[GW (G0W0@r²SCAN)] hexagonal DyInO3 (remark: 4f levels left out): computed band-gap energy = 3.95 eV
[DFT (r2SCAN)] ErAuGe [P63mc], (10-13) surface: surface energy σ = 1.28 J/m²
[DFT (r2SCAN)] hexagonal zinc tungsten molybdenum nitride (Zn18W17MoN36) [P-6m2]: bulk elastic modulus = 289 GPa
[derived from HSE06, and from the study of self-trapping (r²SCAN, with the carrier's self-interaction removed), with any spin-orbit correction] tetragonal LuBi2O4Br [P4/mmm]: computed bandgap with any SOC correction, minus the depth of the hole polaron level = 1.53 eV
[DFT (r2SCAN)] trigonal intermetallic Tm3Mg2Al [P-3m1], (11-20) face: surface energy σ = 1.15 J/m²
[DFT (r2SCAN)] rhombohedral magnesium cadmium oxide (MgCd4O5) [R-3m]: magnetization M = 0.00 Bohr magnetons per atom
[DFT (r2SCAN)] tetragonal intermetallic MnCo3Ga4 [P4/mmm]: cell volume per atom = 12.2 Å^3/atom
[HSEsol] triclinic bismuth manganese niobium oxide (Bi3MnNb12O36) [P1] (remark: the magnetic order is undecided): magnetization M = 0.08 Bohr magnetons per atom
[DFT (r2SCAN)] tetragonal barium niobium oxide (Ba2NbO4) [I4/mmm], (001) face: surface energy σ = 0.48 J/m²
[r²SCAN+rVV10] trigonal CrTeSe [P3m1]: energy of exfoliation = 23.3 meV/Å^2
[DFT (r2SCAN)] monoclinic neodymium tantalum oxide (NdTa3O9) [P21/m]: formation energy of a surface O vacancy = 5.60 eV
[HSE06 with spin-orbit coupling where it matters, at 300 K] Cu2InAlSeS3 [P1]: density of states effective mass of holes calculated with the HSE06 hybrid functional = 1.42 m₀
[DD-r²SCANH with spin-orbit coupling] K2ZnTe2 [Ibam]: computed band-gap energy = 3.32 eV [measured: band gap = 3.0 eV (powder, optical)]
[r²SCAN for the defects, against the other code's G0W0 band edges] LiGaGe-type LiBeSb (remark: relaxed again to a volume 9% larger than its try's): p-type doping limit above the G0W0 VBM = -0.73 eV, n-type pinning energy below the G0W0 conduction band minimum = 1.10 eV
[DFT (r2SCAN)] hexagonal strontium gold arsenide (SrAuAs) [P63/mmc], (11-24) face: surface energy σ = 0.70 J/m²
[DFT (r2SCAN)] Dy2InTe [Cmcm]: lowest energy change on exchanging the positions of two dissimilar atoms = 0.98 eV
[DFT (r2SCAN)] Hf2TcGa2 [P4/mbm], (100) surface: surface energy σ = 2.23 J/m²
[DFT (r2SCAN)] cubic intermetallic DyTl [Pm-3m], (110) face: WF = 3.72 eV
[DFT (r2SCAN)] B2 NiGa [Pm-3m]: modulus of rigidity = 51 GPa, Young's modulus E = 140 GPa
[r²SCANh] monoclinic mercury cadmium iron oxide (Hg11Cd12FeO24) [C2/m]: density = 8.96 g/cm^3, energy relative to the most stable decomposition products = 47 meV per atom
[DFT (r2SCAN)] orthorhombic SrGeSe2 [Pmc21], (100) face: surface energy σ = 0.48 J/m²
[DFT (r2SCAN)] tetragonal lithium uranium oxide (Li4UO5) [I4/m]: cell volume per atom = 9.9 Å^3/atom
[TASK] chalcopyrite CuInTe2: computed min. direct gap minus Eg (TASK mGGA) = 0.00 eV
[DFT (r2SCAN)] Tb3B2N4 [Immm]: cell volume per atom = 12.1 Å^3/atom
[r²SCAN, of the electrons alone, at long wavelengths] tetragonal magnesium cadmium telluride (MgCdTe2) [P-4m2]: index of refraction = 2.459, birefringence δ = 0.013
[DFT (r2SCAN)] rhombohedral intermetallic Fe6CoAl [R-3m]: largest atomic magnetic moment = 2.83 Bohr magnetons, saturation magnetic polarisation Js = 2.11 T, magnitude of the spin polarisation P at the Fermi energy = 34 %, energy change from FM to the most stable non-FM ordering = 163 meV per magnetic atom
[hybrid DFT (HSE06)] tetragonal Ag2MgSiS4 [I-4]: computed direct band gap = 3.19 eV, bandgap calculated with spin–orbit coupling (SOC) = 2.93 eV
[DFT (r2SCAN)] cubic silver iridium sulfide (AgIr2S4) [Fd-3m], (110) face: surface energy σ = 0.96 J/m²
[DFT (PBEsol)] Au5Sn [R32]: bulk elastic modulus = 146 GPa
[optB86b-vdW] HfTiSe4 [P2/m]: cell volume per atom = 23.2 Å^3/atom
[hybrid DFT (HSE06)] monoclinic barium bismuth oxide (Ba2Bi2O5) [P21/c]: computed direct band gap = 3.10 eV, density = 7.46 g/cm^3, energy relative to the most stable decomposition products = 28 meV per atom
[r²SCAN+rVV10] rhombohedral intermetallic Ca3Pt8Hg [R3m]: density = 14.31 g/cm^3, energy relative to the most stable decomposition products = -28 meV per atom, atomization energy per atom = 5.52 eV/atom, density of states at the Fermi level = 0.32 per eV per atom